Pd (Fm-3m), (111) surface, 4.5 Å film by LDA -> work function 5.66 eV [observed: work function = 5.55 eV ((111) face)]
NaTl-type LiCd (Fd-3m), (111) surface, 7.8 Å film by PBE -> work function 2.99 eV
graphite (C) (P63/mmc), sheet, 2 layers by r2SCAN -> work function 4.31 eV [observed: C (graphene monolayer, P63/mmc): work function = 4.65 eV (monolayer, ultraviolet photoemission spectroscopy)]
Pd2PtCo3O6, (100)-oriented slab, film thickness ~13 Å, plane indexed on the ordered lattice, S replacing the outermost O atoms by PBE -> work function 5.09 eV
CeGa2Al2 (100) (I4/mmm, #139), 4.2 Å thick by PBEsol -> work function 4.23 eV
TiSe (Pnma), (001) surface, 6.2 Å film by r2SCAN -> work function 3.98 eV
NbSSe, Br atom occupying a Se lattice site in a sheet, x_Br = 8.33% by PBEsol (remark: doubtful) -> work function 5.85 eV
TaWN2 (010) (Pmc21, #26), 17.5 Å thick by PBE -> work function 4.36 eV
MnS2 (001) (Fd-3m, #227), 7.0 Å thick by PBEsol -> work function 5.45 eV
ordered RuGe0.5Si0.5 (001) (P21, #4), 9.5 Å thick by LDA -> work function 4.85 eV
HfTi2N3 (110) (I4/mmm, #139), 6.5 Å thick by PBE -> work function 2.58 eV
YB6 (111) (Pm-3m, #221), 11.7 Å thick by LDA -> work function 4.56 eV [observed: YB6 (Pm-3m): work function = 2.22 eV (Richardson work function, thermionic emission)]